DFT results

At the HSE06 hybrid DFT level, ZnZrTa in #67 (remark: doubtful: it includes the strain energy of another functional's geometry) shows a ΔH_f of 0.02 eV/atom.
According to PET-OMat-S (machine-learned potential), Pt₄Mg₃In₅ in #215 has a mean atomic volume of 21.9 Å³/atom.
At the B1WC level, stishovite (silica) (-3% uniaxial strain along [100], other dimensions held) shows a calculated electronic band gap of 7.81 eV. In the lab, unstrained SiO2 (P42/mnm) shows an optical gap of 8.75 eV (single crystal, 290 K, optical absorption threshold).
At the r2SCAN meta-GGA level, K₂NbF₄ in #139 (remark: without LO-TO splitting) shows a highest optical phonon frequency at Γ of 524 cm-1.
At the r2SCAN+rVV10 level, boron monosulfide in #160 shows a mean atomic volume of 13.7 Å³/atom.
According to SevenNet-l3i5 (machine-learned potential), HfCoGe₂Si₂ in #160 has a ΔH_f of -0.32 eV/atom.
At the r2SCAN+rVV10 level, tantalum monosulfide in #8 shows a N(E) within ~0.2 eV of E_F of 0.170 states/eV per atom and a ⟨v_F⟩ of 2.860 10⁵ m/s.
At the r2SCAN meta-GGA level, Sc₆YInO₁₂ in #148 (on the lattice of Sc6YGaO12) shows a calculated minimum vertical band gap of 4.987 eV.
According to DFT (PBEsol), HoCo₃B₂ in #191 (+1.5% uniaxial strain along [11-20]) has a net magnetization of 0.69 μ_B/atom. Experiment gives unstrained HoCo3B2 (P6/mmm) a saturation moment per atom of 1.627 μB (magnetization at 4.2 K up to 7 T).
According to AM05, ZrWSn2Se3S5 in P1 has a calculated electronic band gap of 0.00 eV.
At the GW (G0W0@HSE06) level, CsRbSn₂O₃ in #166 (at 3 GPa) shows a calculated minimum vertical band gap of 2.063 eV.
At the HSE06 hybrid DFT level, SrLa₂SnO₆ in #146 shows a mean atomic volume of 15.7 Å³/atom.